hexagonal perovskite Ba₅Nb₄O₁₅, Ga_Nb (3-fold site), 1 in every 4 substituted
functional: DFT-HSE06
remark: doubtful
computed width of the largest electronic gap close to EF: 1.429 eV
experiment: undoped Ba5Nb4O15 (P-3m1): band gap 3.78 eV (powder, diffuse reflectance)

ZnWO4 (space group P2/c)
functional: DFT-PBEsol
computed width of the largest electronic gap close to EF: 2.846 eV
computed energy gap between occupied and unoccupied states: 2.846 eV